First-principles data

Calculations on Ruddlesden-Popper SrLa2Al2O7 with HSE06 hybrid DFT yield a calculated smallest direct gap of 4.68 eV.
With the study of doping limits (r2SCAN, against HSE06's band edges), we obtain for rhombohedral Al4C3 (R-3m) a depth of the n-type pinning level below the bottom of the conduction band of -0.154 eV and a p-type doping limit above the VBM of 0.10 eV.
With r2SCAN meta-GGA, we obtain for YNiC2 (Amm2) a mass per unit volume of 5.88 g/cm3, an energy relative to the most stable decomposition products of -67 meV atom⁻¹, an atomization energy per atom of 6.44 eV per atom and a density of states at the Fermi energy of 0.27 per eV per atom.
Calculations on rock salt RbCl (Fm-3m) with r2SCAN+rVV10 yield a minimum surface energy among terminations of the (111) plane of 0.45 J/m2.
With r2SCAN+rVV10, we obtain for CuGeAsTe (R3m) a formation energy from the elements of -0.04 eV per atom.
Calculations on Ta2FeAl3 (P6_3/mmc) with r2SCAN meta-GGA yield a cell volume per atom of 14.8 Å³/atom.
Calculations on Ba16AsP7O24N8 (Cm) with r2SCANh yield a calculated band gap with SOC of 4.81 eV, a mass per unit volume of 5.49 g/cm3 and an energy relative to the most stable decomposition products of 9 meV atom⁻¹.
Calculations on BaGa2Sb2 (Pnma) with r2SCAN+rVV10 yield a rigidity modulus of 29 GPa and an elastic modulus of 71 GPa.
With r2SCAN meta-GGA, we obtain for LaZn2PN4(10-10) (P3_121) a valence band maximum below the vacuum level of 3.54 eV.
With r2SCAN meta-GGA, we obtain for the (310) surface of CuPd5Se8 (F-43m) a vacuum work function of 5.30 eV.
With r2SCAN meta-GGA, we obtain for Li4SrN2 (I4_1/amd) a mass per unit volume of 2.46 g/cm3, an energy relative to the most stable decomposition products of -15 meV atom⁻¹ and an atomization energy per atom of 3.06 eV per atom.
With a hybrid's calculation of manganese's light (HSE06 ΔSCF on r2SCAN+U's structure, scaled to measurement), we obtain for Mg5CdS6 (P31m) a luminescence energy of divalent manganese of 2.206 eV.